Simulation summary

Formula & Symmetry & Case & Method & Remark & Result & lab value \\
\hline
NbIr2Cu & P4/mmm & - & SevenNet-0 (machine-learned potential) & - & bulk modulus 268 GPa & - \\
Al3B4N7 & R3m & at 2.5 GPa & HSE & - & calculated band gap 4.39 eV & - \\
rhombohedral FrOsF$_6$ & R$\bar{3}$m, rhombohedral & +2% biaxial strain in the (10-10) plane, other dimensions held & HSE & - & mean distance to the nearest neighbour 2.055 Å; shortest distance from F to its first shell of neighbours 1.881 Å; longest distance from F to its first shell of neighbours 1.881 Å & - \\
rhombohedral Ba$_2$ScBiO$_6$ & R$\bar{3}$, rhombohedral & - & GGA-PBEsol & without LO-TO splitting & highest zone-center phonon frequency 698 cm-1 & - \\
monoclinic InAlGaAs$_2$P & Cm, monoclinic & - & HSE & - & density 4.556 g/cm³; mean distance to the nearest neighbour 2.467 Å; lattice constant a 21.21 Å; lattice constant b 4.065 Å; lattice constant c 7.032 Å; β of the conventional cell 109.3 ° & - \\
orthorhombic CrIrTe & Cmcm, orthorhombic & - & MS-PBEl & doubtful: it includes the strain energy of another functional's geometry & formation energy -0.19 eV/atom & - \\
rhombohedral barium bismuthate & - & +2.25% biaxial strain in the (11-20) plane, other dimensions held & r²SCAN & doubtful: two programs disagree under PBEsol & shortest distance from Ba to its first shell of neighbours 2.767 Å; longest distance from Ba to its first shell of neighbours 2.861 Å & - \\
trigonal Co$_2$AlSi$_2$ & P$\bar{3}$m1, trigonal & +0.75% biaxial strain in the (10-10) plane & r²SCAN & without LO-TO splitting & highest zone-center phonon frequency 425 cm-1 & - \\
Al2CS & P-4m2 & - & B3LYP & - & calculated band gap 1.86 eV & - \\
Ni2GaSb & P-6m2 & - & GGA-PBEsol & - & resistivity times mean free path, ρλ (in the basal plane) 6.892 10⁻¹⁶ Ω m²; resistivity times mean free path, ρλ (along c) 15.70 10⁻¹⁶ Ω m² & - \\
orthorhombic Cs$_2$TlCl$_3$ & Immm, orthorhombic & +1.5% biaxial strain in the (001) plane, other dimensions held & GGA-PBEsol & - & energy relative to the unstrained cell 1.925 meV/atom; mean in-plane stress, positive in tension 0.526 GPa & - \\
Mn & R-3m & +2% biaxial strain in the (0001) plane, other dimensions held & PET-OMAD-S (machine-learned potential) & - & lowest optical phonon at the zone centre (negative if imaginary) 100.6 cm⁻¹ & - \\
tetragonal CeFeGe$_3$ & I4mm, tetragonal & at 5 GPa & GGA-PBEsol & - & calculated band gap 0.00 eV & CeFeGe3 (I4mm) at ambient pressure: band gap = 0 eV (a metal, no gap) \\
rutile-type zirconia & - & +2% biaxial strain in the (001) plane & r²SCAN & - & lattice constant a 4.967 Å; lattice constant c 3.221 Å; density 5.149 g/cm³; mean distance to the nearest neighbour 2.111 Å; shortest distance from O to its first shell of neighbours 2.111 Å; longest distance from O to its first shell of neighbours 2.147 Å & unstrained ZrO2 (phase not stated): density = 6.1 g/cm³ (ceramic, approximate value) \\
cubic CdRhNiPb & F$\bar{4}$3m, cubic & - & GGA-PBEsol & - & lowest optical phonon at the zone centre (negative if imaginary) 94.95 cm⁻¹ & - \\
wurtzite cadmium selenide & - & - & r²SCAN & - & mean lattice thermal conductivity at 300 K 8.352 W/(m K); lattice thermal conductivity across the c axis at 300 K 8.300 W/(m K); lattice thermal conductivity along the c axis at 300 K 8.457 W/(m K); mean lattice thermal conductivity at 300 K with a single isotope of each element 8.572 W/(m K) & thermal conductivity = 9 W/(m K) (300 K, approximate), thermal conductivity = 6.2 W/(m K) (hexagonal, point group 6mm, single crystal, in the basal plane, 293 K), thermal conductivity = 6.9 W/(m K) (hexagonal, single crystal, along c, undoped) \\